Simulation summary

Compound & Space group & Case & experimental value & Functional & Remark & Result \\
\hline
Mg2Ni3As & R-3m & Mn substituting for Ni, 1 in 12 & - & PBEsol+SOC & - & density of states within about 0.4 eV of the Fermi level 0.514 states/eV per atom; net spin moment of the cell 2.551 μB; largest spin moment on one atom 2.737 μB; largest orbital moment on one atom, in size 0.019 μB \\
Y$_3$Cu$_2$Ga$_9$ & No. 12 & substitutional Ge on the Ga site (6-fold site), 1-in-18 replacement & - & PBEsol & - & density of states within about 0.4 eV of the Fermi level 0.317 states/eV per atom \\
La$_2$LuScO$_6$ & No. 187 & (11$\bar{2}$0) face, film 5.6 angstroms in thickness & - & r2SCAN & - & ionization energy 4.42 eV \\
SrMnSb$_2$ & No. 129 & (101) face, film 12.2 angstroms in thickness & - & PBEsol & not the ground state & surface energy 0.55 J/m2 \\
Nb$_2$W$_2$S$_7$Se & No. 1 & neutral antisite Se on the W sublattice (next to 5 S and 1 Se), calculated in a cell of 24 atoms & - & r²SCAN+D3(BJ) & - & mean outward shift of the defect site's first shell of neighbours 0.146 Å; largest shift of a host atom 0.307 Å \\
La$_4$YSe$_5$ & No. 139 & (110) face, film 11.9 angstroms in thickness & - & r2SCAN & - & surface energy 0.55 J/m2 \\
Y2Sc2GaN5 & R-3m & In substituting for Sc, 1 in 6 & - & HISS & - & calculated widest gap near the Fermi level 2.070 eV; calculated gap between filled and empty levels 2.070 eV \\
ThSi2-type YSi2 & I41/amd & Hf substituting for Y, 1 in 10 & - & r²SCAN+SOC & - & density of states within about 0.4 eV of the Fermi level 0.400 states/eV per atom \\
Ti6C2O & P42/mnm & (001) surface, 13.7 Å film & - & PBEsol & - & work function 3.28 eV \\
Rh$_4$Cu & No. 87 & (110) face, film 12.6 angstroms in thickness & - & HISS & - & work function 4.61 eV \\
Hf5S8Se2 & P3m1 & Cl substituting for Se (site 1 of 2), 1 in 6 & undoped HfS1.6Se0.4 (alloy, P-3m1): band gap 1.73 eV (300 K, optical absorption edge) & HSE06+D3(BJ) & doubtful: the moment doesn't fit the electron count, so bands are partly filled on this k-mesh & calculated widest gap near the Fermi level 0.901 eV; calculated gap between filled and empty levels 0.000 eV; net spin moment of the cell 0.500 μB; largest spin moment on one atom 0.110 μB \\
SnGe$_2$SiSeS$_7$ & No. 1 & - & - & r2SCAN & - & volume 25.4 Å³/atom \\
Ti$_3$NbC$_2$N$_2$ & No. 65 & neutral vacancy on the C sublattice, 32-atom cell, chemical potentials of the pure elements & - & PET-OMAD-S (machine-learned potential) & - & formation energy 0.67 eV \\
Ge2Bi3SbTe8 & P1 & neutral Ge-on-Te antisite (site 8 of 8), 28-atom cell, from the pure elements & - & SCAN+rVV10 & doubtful: it includes the strain energy of another functional's geometry & formation energy 1.94 eV \\
Rb$_4$AlIn$_5$ & No. 107 & - & - & r2SCAN & doubtful: the cell and its end members may not have kept one structure & energy of mixing from Rb2In3 and Rb2Al3 in the I4/mmm structure 31.17 meV/atom \\
WRu$_2$Zn & No. 123 & - & - & HSE06 & - & calculated band gap 0.00 eV \\